{"compound": "CsAuSe", "space_group": "Cmcm, #63", "system": "gap: own, wavelength: 589, thickness: 500", "method": "r2SCAN+rVV10 with independent particles and r2SCAN+rVV10's gap", "high-frequency dielectric constant ε∞ in the independent-particle approximation": 5.20}
{"compound": "NbO(PO4)", "space_group": "P4/n, #85", "method": "r2SCAN with independent particles and HSE06's gap", "high-frequency dielectric constant ε∞ in the independent-particle approximation": 3.71, "Abbe value": 31.9, "polarization-dependent absorption edge shift [eV]": 0.01, "α at λ = 589 nm [per μm]": 0.00}
{"compound": "chalcopyrite ZnGeAs2", "method": "r2SCAN with independent particles and r2SCAN's gap", "high-frequency dielectric constant ε∞ in the independent-particle approximation": 13.90, "polarization-dependent absorption edge shift [eV]": 0.10}
{"compound": "ZrNBr", "space_group": "Pmmn, #59", "method": "r2SCAN+D4 with independent particles and r2SCAN+D4's gap", "high-frequency dielectric constant ε∞ in the independent-particle approximation": 5.55, "polarization-dependent absorption edge shift [eV]": 1.79}
{"compound": "KAuTe", "space_group": "Pmma, #51", "system": "gap: HSE06, wavelength: 589, thickness: 500", "method": "r2SCAN+rVV10 with independent particles and HSE06's gap", "high-frequency dielectric constant ε∞ in the independent-particle approximation": 5.82}
{"compound": "Na3InSiS4", "space_group": "P2_1, #4", "method": "r2SCAN with independent particles and HSE06's gap", "high-frequency dielectric constant ε∞ in the independent-particle approximation": 4.51, "Abbe value": 10.6, "polarization-dependent absorption edge shift [eV]": 0.22, "theoretical maximum solar cell efficiency for a film 500 nm thick [%]": 3.4, "α at λ = 589 nm [per μm]": 0.00}
{"compound": "In3SnPS3", "space_group": "P3m1", "method": "an independent-particle absorption spectrum (r2SCAN, shifted to HSE06's gap)", "high-frequency dielectric constant ε∞ in the independent-particle approximation": 8.15, "calculated absorption onset relative to the band gap [eV]": 0.07}
{"compound": "cotunnite-type SrCl2", "system": "gap: HSE06, wavelength: 589, thickness: 500", "method": "r2SCAN+rVV10 with independent particles and HSE06's gap", "high-frequency dielectric constant ε∞ in the independent-particle approximation": 3.12, "lab value": "SrCl2 (Fm-3m): electronic permittivity = 2.86 (Lorentz-oscillator analysis of infrared reflectivity)"}
{"compound": "ZnTe", "space_group": "P6_422, #181", "method": "r2SCAN+rVV10 with independent particles and r2SCAN+rVV10's gap", "high-frequency dielectric constant ε∞ in the independent-particle approximation": 11.07, "polarization-dependent absorption edge shift [eV]": 0.72, "lab value": "ZnTe (sphalerite, F-43m): electronic permittivity = 7.28"}
{"compound": "MgAl2GeSb4", "space_group": "I-4, #82", "method": "r2SCAN+rVV10 with independent particles and HSE06's gap", "high-frequency dielectric constant ε∞ in the independent-particle approximation": 11.94, "polarization-dependent absorption edge shift [eV]": 0.09, "α at λ = 589 nm [per μm]": 16.86}
{"compound": "Cu2ZnSnS4", "space_group": "Pmn2_1, #31", "method": "r2SCAN+rVV10 with independent particles and HSE06's gap", "high-frequency dielectric constant ε∞ in the independent-particle approximation": 7.55, "polarization-dependent absorption edge shift [eV]": 0.15, "theoretical maximum solar cell efficiency for a film 500 nm thick [%]": 31.1, "α at λ = 589 nm [per μm]": 7.84, "lab value": "Cu2ZnSnS4 (I-4): electronic permittivity = 6.95 (Sellmeier extrapolation to infinite wavelength, spectroscopic ellipsometry)"}
{"compound": "Na3TlF6", "space_group": "R3, #146", "system": "gap: HSE06, wavelength: 589, thickness: 500", "method": "r2SCAN+rVV10 with independent particles and HSE06's gap", "high-frequency dielectric constant ε∞ in the independent-particle approximation": 2.11}
{"compound": "LiGe2N3", "space_group": "Cmc2_1, #36", "method": "r2SCAN+rVV10 with independent particles and HSE06's gap", "high-frequency dielectric constant ε∞ in the independent-particle approximation": 4.52, "Abbe value": 33.3, "polarization-dependent absorption edge shift [eV]": 0.35, "α at λ = 589 nm [per μm]": 0.00}
{"compound": "BaTi2O5", "space_group": "C2/m, #12", "method": "r2SCAN with independent particles and HSE06's gap", "high-frequency dielectric constant ε∞ in the independent-particle approximation": 4.75, "Abbe value": 22.4, "polarization-dependent absorption edge shift [eV]": 0.44, "α at λ = 589 nm [per μm]": 0.00}
{"compound": "chalcopyrite MgGeAs2", "method": "r2SCAN with independent particles and r2SCAN's gap", "high-frequency dielectric constant ε∞ in the independent-particle approximation": 10.55, "polarization-dependent absorption edge shift [eV]": 0.22}
{"compound": "monoclinic ScOF", "system": "gap: HSE06, wavelength: 589, thickness: 500", "method": "r2SCAN with independent particles and HSE06's gap", "high-frequency dielectric constant ε∞ in the independent-particle approximation": 3.29}